First-principles data

Within r2SCAN+rVV10, Na2PuSbSe4 (P2/m) is found to have an atomic volume of 25.9 Å^3/atom.
NiPt (P-6m2) was studied in r²SCAN, where its atomic volume equals 13.3 Å^3/atom.
Tl2GaCrCl6 (P-1) was studied in r2SCAN+U+rVV10, where its atomic volume equals 25.8 Å^3/atom.
Within r²SCAN, ScIrCuIn (F-43m) is found to have an atomic volume of 16.6 Å^3/atom.
Within r²SCAN, Au4BiSb (Amm2) is found to have an atomic volume of 23.1 Å^3/atom.
Within r²SCAN, BaCu8Zn4 (I4/mmm) is found to have an atomic volume of 15.0 Å^3/atom.
Tl2ThSe3 (C2/m) was studied in r2SCAN+rVV10, where its atomic volume equals 31.4 Å^3/atom.
Within r²SCAN, Mg4Pd2Zn3 (P-3m1) is found to have an atomic volume of 16.2 Å^3/atom.
Within r²SCAN, CsNa2PuF6 (R3) is found to have an atomic volume of 17.4 Å^3/atom.
Within r²SCAN, Ti6CoNi5 (C2/m) is found to have an atomic volume of 13.4 Å^3/atom.
NiPtAl2 (P4/mmm) was studied in r²SCAN, where its atomic volume equals 13.2 Å^3/atom.
half-Heusler ZrNiPb was studied in r²SCAN, where its atomic volume equals 19.8 Å^3/atom.
Within r²SCAN, Au6Sn2Sb (C2/m) is found to have an atomic volume of 20.6 Å^3/atom.
NiPd3 (Pmm2) was studied in r²SCAN, where its atomic volume equals 14.2 Å^3/atom.
Within r2SCAN+rVV10, C8H8Cl4N4Zn (Cmcm) is found to have an atomic volume of 11.8 Å^3/atom.
Bi3Te2Se2 (C2/m) was studied in r2SCAN+rVV10, where its atomic volume equals 32.8 Å^3/atom.
V9Ir (C2/m) was studied in r²SCAN, where its atomic volume equals 13.2 Å^3/atom.
Within r2SCAN+rVV10, Na4Y3PaSe8 (R-3m) is found to have an atomic volume of 25.3 Å^3/atom.
NaBiCd2F8 (I4/mmm) was studied in r²SCAN, where its atomic volume equals 13.5 Å^3/atom.
Within r²SCAN, MgPt2In (P4/mmm) is found to have an atomic volume of 16.5 Å^3/atom.
Within r²SCAN, MoRh6Zn5 (Cmmm) is found to have an atomic volume of 13.6 Å^3/atom.
Within r²SCAN, La3Co2Si4 (C2/m) is found to have an atomic volume of 20.2 Å^3/atom.
Zr2AgZn16 (R3m) was studied in r²SCAN, where its atomic volume equals 14.8 Å^3/atom.
C6H4N6 (P21/c) was studied in r2SCAN+rVV10, where its atomic volume equals 10.6 Å^3/atom. Experimentally, it has a volume of 11.14 Å³/atom (100 K, diffraction).
Within r2SCAN+rVV10, Sr2ZnAl (R3m) is found to have an atomic volume of 35.2 Å^3/atom.
YbPdSn2 (Cmcm) was studied in r²SCAN, where its atomic volume equals 22.7 Å^3/atom. In the lab, YbPdSn2 (Cmcm) shows a volume of 22.63 Å³/atom (diffraction).
Within r²SCAN, Ba4B11O20F (Cmc21) is found to have an atomic volume of 12.1 Å^3/atom. When it is measured, the volume is 12.04 Å³/atom (296 K, diffraction).
TaFe6Al5 (P2/m) was studied in r²SCAN, where its atomic volume equals 12.6 Å^3/atom.
Na2GaPaS5 (Cmc21) was studied in r2SCAN+rVV10, where its atomic volume equals 23.6 Å^3/atom.
Cu2Cr3NbS8 (C2) was studied in r²SCAN, where its atomic volume equals 17.6 Å^3/atom.
Ta5Ru6Cu (Immm) was studied in r²SCAN, where its atomic volume equals 15.2 Å^3/atom.
Ba2CrSe3 (Pnma) was studied in r2SCAN+rVV10, where its atomic volume equals 29.8 Å^3/atom.